Calculated properties

Task: estimate the DFT (PBEsol) result for PdPt$_6$Fe$_5$ (Cmmm, no. 65) (in the ferromagnetic phase).
Answer: a-axis length 3.812 Å, b-axis lattice constant 11.45 Å, c-axis lattice parameter 7.515 Å, volumetric mass density 15.75 g/cm³ and mean NN distance 2.635 Å

Task: estimate the DFT (r2SCAN) result for SnSi$_4$Ge$_4$C (Cm, no. 8) ((100) in-plane biaxial strain of +1.5%).
Answer: a-axis length 19.95 Å, b-axis lattice constant 3.859 Å, c-axis lattice parameter 5.504 Å, volumetric mass density 4.342 g/cm³, mean NN distance 2.254 Å and shortest center-to-vertex distance in the Ge coordination polyhedron 2.380 Å

Q: What does r2SCAN+rVV10 give for Ge$_4$SiC$_5$ (R3m, no. 160)?
A: The a-axis length is 3.023 Å, the c-axis lattice parameter is 47.57 Å, the volumetric mass density is 5.009 g/cm³ and the mean NN distance is 1.883 Å.

Q: What does DFT (r2SCAN) give for Nb2CoAl4 (Cm) (no spin)?
A: The a-axis length is 10.61 Å, the b-axis lattice constant is 2.893 Å, the c-axis lattice parameter is 7.068 Å, the volumetric mass density is 5.509 g/cm³ and the mean NN distance is 2.587 Å.

Q: What does DFT (r2SCAN) give for Ga$_3$ZnPt$_4$Y$_2$ (P$\bar{4}$m2, no. 115) (ε_[110] = -3.6%, uniaxial)?
A: The a-axis length is 4.004 Å, the c-axis lattice parameter is 11.22 Å, the volumetric mass density is 11.39 g/cm³, the mean NN distance is 2.605 Å, the shortest center-to-vertex distance in the Y coordination polyhedron is 2.993 Å and the d$_{max}$ from Y to its first coordination shell is 3.477 Å.

Q: What does r2SCAN+D3(BJ) give for methylammonium hexafluorosilicate (C2/c, no. 15)?
A: The a-axis length is 9.534 Å, the b-axis lattice constant is 9.532 Å, the volumetric mass density is 1.665 g/cm³, the mean NN distance is 1.249 Å, the conventional unit cell angle β is 99.06 degrees and the shortest center-to-vertex distance in the Si coordination polyhedron is 1.679 Å.

Q: What does DFT (PBEsol) give for Ni$_2$CoMn (Pmmm, no. 47) ((001) in-plane biaxial strain of +0.75%)?
A: The a-axis length is 2.481 Å, the b-axis lattice constant is 3.529 Å, the c-axis lattice parameter is 4.919 Å, the volumetric mass density is 8.917 g/cm³, the mean NN distance is 2.433 Å and the shortest center-to-vertex distance in the Ni coordination polyhedron is 2.407 Å.

Task: estimate the hybrid DFT (HSE06) result for tellurium (R$\bar{3}$, no. 148) (at a pressure of 2 GPa).
Answer: a-axis length 12.15 Å, c-axis lattice parameter 4.583 Å, volumetric mass density 6.510 g/cm³, mean NN distance 2.807 Å, shortest center-to-vertex distance in the Te coordination polyhedron 2.807 Å and d$_{max}$ from Te to its first coordination shell 3.416 Å
In experiments on Te (hexagonal (trigonal symmetry), P3121) at ambient pressure, the density is 6.24 g/cm³ (298 K).

Task: estimate the DFT (PBEsol) result for MnHf$_4$ (Ibam, no. 72) ((001) in-plane biaxial strain of +1%).
Answer: a-axis length 5.838 Å, b-axis lattice constant 12.77 Å, c-axis lattice parameter 5.276 Å, volumetric mass density 12.99 g/cm³, mean NN distance 2.649 Å and shortest center-to-vertex distance in the Hf coordination polyhedron 2.567 Å

Q: What does DFT (PBEsol) give for FeHgO (C2/m) (no spin)?
A: The a-axis length is 8.188 Å, the b-axis lattice constant is 3.513 Å, the c-axis lattice parameter is 6.913 Å, the volumetric mass density is 9.395 g/cm³ and the mean NN distance is 2.056 Å.

Task: estimate the DFT (r2SCAN) result for In$_2$AlGa$_3$Zn$_2$ (Immm, no. 71) (remark: doubtful: the k-mesh, or the interpolation on it, may be too coarse).
Answer: a-axis length 4.178 Å, b-axis lattice constant 4.205 Å and c-axis lattice parameter 17.11 Å

Task: estimate the DFT (r2SCAN) result for Hf$_2$Ge (I4/mcm, no. 140) (ε_[110] = +1.5%, uniaxial).
Answer: a-axis length 6.633 Å, c-axis lattice parameter 5.277 Å, volumetric mass density 12.29 g/cm³, mean NN distance 2.769 Å, shortest center-to-vertex distance in the Ge coordination polyhedron 2.639 Å and d$_{max}$ from Ge to its first coordination shell 2.846 Å
In experiments on unstrained Hf2Ge (CuAl2 type, I4/mcm), a = 6.58, c = 5.37 Å.

Task: estimate the r2SCAN+rVV10 result for PtHf$_2$Zr$_2$Se$_{10}$ (P3m1, no. 156) (ε_[11$\bar{2}$0] = -1.5%, uniaxial).
Answer: a-axis length 3.752 Å, c-axis lattice parameter 30.40 Å, volumetric mass density 6.895 g/cm³, mean NN distance 2.637 Å, shortest center-to-vertex distance in the Se coordination polyhedron 2.514 Å and d$_{max}$ from Se to its first coordination shell 2.692 Å

Q: What does r2SCAN+D3(BJ) give for C$_{36}$H$_{22}$Br$_3$N$_{10}$ (P$\bar{1}$, no. 2)?
A: The a-axis length is 7.060 Å, the b-axis lattice constant is 7.646 Å, the c-axis lattice parameter is 17.16 Å, the volumetric mass density is 1.647 g/cm³, the mean NN distance is 1.200 Å and the shortest center-to-vertex distance in the N coordination polyhedron is 1.159 Å.
As measured, it has a = 7.238 Å (single crystal, 293 K, single-crystal X-ray diffraction, on the paper's own axes).

Q: What does DFT (r2SCAN) give for Ti$_2$WHfSi$_4$ (Pmm2, no. 25)?
A: The a-axis length is 3.066 Å, the b-axis lattice constant is 8.189 Å, the c-axis lattice parameter is 4.922 Å, the volumetric mass density is 7.667 g/cm³, the mean NN distance is 2.623 Å and the shortest center-to-vertex distance in the Ti coordination polyhedron is 2.585 Å.

Q: What does DFT (PBEsol) give for Fe4CoGa5 (P4/mmm)?
A: The a-axis length is 2.851 Å, the c-axis lattice parameter is 14.25 Å, the volumetric mass density is 9.044 g/cm³, the mean NN distance is 2.467 Å, the shortest center-to-vertex distance in the Co coordination polyhedron is 2.469 Å and the d$_{max}$ from Co to its first coordination shell is 2.469 Å.